Formula & Space group & System & Functional & Remark & Result & measured \\
\hline
SiGe & Cm & +4.5% shear strain between [010] and [001] & Tersoff (force field) & - & energy relative to the unstrained cell 6.709 meV/atom; shear stress 2.230 GPa & - \\
VSe (vanadium selenide) & Fm$\bar{3}$m, cubic & NaCl-type starting structure & GGA-PBE & not the ground state & density of states within about 0.2 eV of the Fermi level 1.341 states/eV per atom; mean Fermi velocity 1.980 10⁵ m/s; spin polarisation near the Fermi level 83.52 %; largest spin moment on one atom 2.332 μB & - \\
CrN (chromium nitride) & I4/mmm, tetragonal & uniaxial strain ε = +1% along [001] & r2SCAN+rVV10 & - & theoretical band gap 0.00 eV & - \\
Ga$_{2}$AlSb$_{3}$ (gallium aluminum antimonide) & I$\bar{4}$m2, tetragonal & - & WC & - & shear modulus (Hill average) 30.57 GPa; Young's modulus (Hill average) 76.90 GPa; elastic constant C11 99.02 GPa; elastic constant C12 21.13 GPa; elastic constant C13 38.58 GPa & - \\
CsPbClBr$_{2}$ & P4/mmm, tetragonal & uniaxial strain ε = -1.5% along [100] & GGA-PBE & - & hole mass (harmonic mean over directions) 0.175 m_e; energy relative to the unstrained cell 1.380 meV/atom; uniaxial stress, positive in tension -0.707 GPa & - \\
MgCdZn2Te4 & Cm & +0.75% biaxial strain in the (001) plane & PET-OMat-S (machine-learned potential) & - & volume 32.6 Å³/atom & - \\
intermetallic CoAu$_{4}$ & P$\bar{1}$, triclinic & - & GGA-PBE & - & density of states within about 0.4 eV of the Fermi level 0.772 states/eV per atom; largest spin moment on one atom 1.836 μB & - \\
intermetallic PbSnBi$_{2}$ & P3m1, trigonal & biaxial ε$_{∥}$ = +0.75%, (0001) plane & PW91 & - & density of states within about 0.2 eV of the Fermi level 0.287 states/eV per atom & - \\
high tridymite (SiO$_{2}$) & - & at 2 GPa & HSE06@PBE & - & theoretical smallest direct gap 7.235 eV & SiO2 (P42/mnm) at ambient pressure: optical gap 8.75 eV (single crystal, 290 K, optical absorption threshold) \\
Hg$_{2}$PbS$_{2}$Se & I$\bar{4}$m2, tetragonal & - & GGA-PBEsol & - & mean electron mass 0.28 m_e & - \\
ordered Cd$_{0.5}$Zn$_{0.5}$Te & R3m, rhombohedral & biaxial ε$_{∥}$ = -2.25%, (0001) plane & r2SCAN meta-GGA & doubtful: it includes the strain energy of another functional's geometry & energy relative to the unstrained cell 25.67 meV/atom & - \\
AlSb & F-43m & on the lattice of GaSb & optB86b-vdW & - & theoretical band gap 1.22 eV & unstrained AlSb (F-43m): band gap 1.63 eV (300 K, bulk) \\
BaSeO3 & P21/m & - & PET-MAD-S 1.6 (machine-learned potential) & - & shear modulus (Hill average) 26.25 GPa; Young's modulus (Hill average) 66.99 GPa; Poisson's ratio (Hill average) 0.276; longitudinal speed of sound in a polycrystal 4.106 km/s; transverse speed of sound in a polycrystal 2.284 km/s; elastic Debye temperature 292.0 K & - \\
ordered Sc$_{0.75}$Al$_{0.25}$N & Cmmm, orthorhombic & +2% axial strain along [001] at fixed cross-section & GGA-PBEsol & - & lowest optical phonon at the zone centre (negative if imaginary) 173.5 cm⁻¹ & - \\
Ga$_{2}$In$_{2}$AsSb$_{3}$ & Pm, monoclinic & - & r2SCAN meta-GGA & - & volume 30.4 Å³/atom & - \\
ScB$_{5}$N$_{6}$ & R32, rhombohedral & at 1.5 GPa & PBE+D3(BJ) & - & mean electron mass 0.65 m_e & - \\
Ba$_{2}$ZrTiO$_{6}$ (barium zirconium titanium oxide) & P4/mmm, tetragonal & uniaxial strain ε = +2.4% along [001] & MACE-MPA-0 (machine-learned potential) & - & volume 14.5 Å³/atom & - \\
HfTiS4 & P-3m1 & +2% biaxial strain in the (0001) plane & MACE-MPA-0+D3(BJ) (machine-learned potential) & without LO-TO splitting & top optical phonon 336 cm-1 & - \\
Bi$_{5}$SbSe$_{4}$Te$_{5}$ & Cm, monoclinic & biaxial ε$_{∥}$ = +1.2%, (001) plane & GFN1-xTB (tight binding) & - & volume 28.4 Å³/atom & - \\
γ-TiCu & P4/nmm, tetragonal & - & revPBE & - & volume 14.7 Å³/atom & volume 14.22 Å³/atom (diffraction) \\
NaAgPdH$_{4}$ (sodium silver palladium hydride) & I$\bar{4}$m2, tetragonal & - & PET-OMAD-S (machine-learned potential) & - & volume 10.7 Å³/atom & - \\
Zn$_{2}$Cd$_{2}$SeTe$_{3}$ & C2, monoclinic & - & PET-OMAD-S+D3(BJ) (machine-learned potential) & - & energy of formation -0.35 eV/atom & - \\
Ni$_{4}$Al$_{2}$BiSb (nickel aluminum bismuth antimonide) & Pm, monoclinic & uniaxial strain ε = +0.5% along [001] & DFT-LDA & - & lattice constant a 5.214 Å; lattice constant b 3.837 Å; lattice constant c 5.785 Å; density 8.887 g/cm³; mean distance to the nearest neighbour 2.450 Å; shortest distance from Ni to its first shell of neighbours 2.381 Å & - \\
ordered CdS$_{0.5}$Se$_{0.5}$ & P3m1, trigonal & biaxial ε$_{∥}$ = +3%, (11$\bar{2}$0) plane & PBE+D3 & - & theoretical band gap 0.47 eV & - \\